Computed values

Mg₃Ca in P6₃/mmc, no. 194 by PET-OMAD-S (machine-learned potential) → bulk modulus 29 GPa
PtPd₃Ge₄ in Pm, no. 6 by r²SCAN+SOC (remark: doubtful: it includes the strain energy of another functional's geometry) → enthalpy of formation -0.43 eV/atom
ZnPd₅V in P4/mmm, no. 123 by hybrid DFT (HSE06) → enthalpy of formation -0.34 eV/atom
AlCuRh₂ in Fm3̄m, no. 225 by DFT (r2SCAN) → density of electronic states g(E) within roughly 0.2 eV on either side of the Fermi level 0.903 states/eV per atom, mean Fermi speed 3.824 10⁵ m/s
WB2 in R-3m by MACE-MPA-0 (machine-learned potential) → enthalpy of formation -0.36 eV/atom
SrRbCsS₂O₈ in R3m, no. 160, with the lattice vectors of CsRbSrSe₂O₈ by DFT (r2SCAN) (remark: without LO-TO splitting) → ω_max(Γ) 1161 cm^-1
CrAs2 in Pnnm by PBEsol+DMFT (remark: not the ground state) → calculated E_gap 0.00 eV
ZnMoSb in I4mm, no. 107 by PET-OMAD-S (machine-learned potential) → C44 96.64 GPa, Poisson's ratio from the Hill-averaged bulk and shear moduli 0.264, isotropic aggregate V_P 5.156 km s⁻¹, transverse wave speed c_T in a polycrystalline solid 2.919 km s⁻¹, Debye temperature Θ_D from the average sound velocity 378.0 K
K5AuSb2 in R-3m by DFT (PBEsol) → lowest q = 0 optical phonon frequency ν_opt (minus sign if imaginary) 36.14 cm^-1
Ga₄Ti₃HfSb₄ in I4mm, no. 107 by HISS → atomic volume 19.6 Å^3/atom
Ni3PtAl8 in Pm-3m by DFT (r2SCAN) → atomic volume 15.5 Å^3/atom
CsKSb2SSe3 in P1 by DFT (r2SCAN) (remark: without LO-TO splitting) → ω_max(Γ) 323 cm^-1
AlSc₂N₃ in C2/c, no. 15 by hybrid DFT (HSE06) → atomic volume 10.4 Å^3/atom
GaZr₄Hf in P4/mmm, no. 123 by DFT (PBEsol) → calculated E_gap 0.00 eV
Hg₄ZnMgSe₄Te₂ in Cm, no. 8 by DFT (PBEsol) → transverse wave speed c_T in a polycrystalline solid 1.463 km s⁻¹, Debye temperature Θ_D from the average sound velocity 159.5 K
HgZn2Se3 in C2 by DFT (PBEsol) (remark: without LO-TO splitting) → ω_max(Γ) 229 cm^-1
Bi2WO6 in Aea2, -1.5% uniaxial strain along [010] by DFT (r2SCAN) (remark: without LO-TO splitting) → ω_max(Γ) 989 cm^-1 [experimental value: unstrained Bi2WO6 (orthorhombic Aurivillius, Pca21): highest zone-centre phonon 816 cm⁻¹ (powder, 300 K, Raman)]
HgMg₂P₂ in P3m1, no. 156 by DFT (PBEsol) → G_H 25.53 GPa, VRH Young's modulus 67.85 GPa, C11 112.1 GPa, C12 59.39 GPa, C13 37.11 GPa
IrRbK₂H₆ in Fm3̄m, no. 225 by r²SCAN+D3(BJ)-ATM → calculated E_gap 3.85 eV
Sn₃Se₂Te in P2₁/m, no. 11 by DFT (r2SCAN) → enthalpy of formation -0.35 eV/atom
Sr₄SSe₃ in P4/mmm, no. 123 by TM → calculated smallest direct gap 2.229 eV
TaP2 in C2/m by r²SCAN+SOC → enthalpy of formation -0.75 eV/atom
BaHfSe3 in P-1 by hybrid DFT (HSE06) (remark: without LO-TO splitting) → ω_max(Γ) 229 cm^-1
Sn₃PtLa in I4mm, no. 107 by PET-OMAD-S (machine-learned potential) → lowest q = 0 optical phonon frequency ν_opt (minus sign if imaginary) 25.73 cm^-1
NbS2 in C2/m by rVV10 → density of electronic states g(E) within roughly 0.4 eV on either side of the Fermi level 0.556 states/eV per atom, highest zone-center phonon frequency of the computed cell 376.5 cm^-1
SnSeTe in P3̄m1, no. 164, with the lattice vectors of TiSeTe by hybrid DFT (HSE06) → calculated E_gap 0.00 eV
CdMg₃Te₂S₂ in Cmm2, no. 35 by DFT (r2SCAN) → hole eff. mass (directional harmonic avg.) 0.508 m0, highest zone-center phonon frequency of the computed cell 309.0 cm^-1, E_mix (ref. Mg₃CdTe₄ and Mg₃CdS₄, both P4̄3m) 47.73 meV atom⁻¹
Ta2Co in I4/mcm by rVV10 → atomic volume 15.9 Å^3/atom [experimental value: volume 15.49 Å³/atom (diffraction)]
cubic cadmium peroxide, (110) plane strained biaxially by -3.6% by DFT-LDA → strain energy 17.36 meV atom⁻¹, avg. in-plane stress (+ = tension) -6.145 GPa
Mo₅Sc in Cmmm, no. 65 by DFT (PBEsol) → isotropic aggregate V_P 6.186 km s⁻¹, transverse wave speed c_T in a polycrystalline solid 3.280 km s⁻¹, Debye temperature Θ_D from the average sound velocity 434.8 K
GaNbSc₂C in P4/mmm, no. 123 by WC → atomic volume 16.6 Å^3/atom
LiNbO3-type zinc metatitanate in R3c, no. 161, (0001) plane strained biaxially by +3% by HLE17 → calculated smallest direct gap 3.113 eV [experimental value: unstrained ZnTiO3 (R-3): band gap 3.06 eV]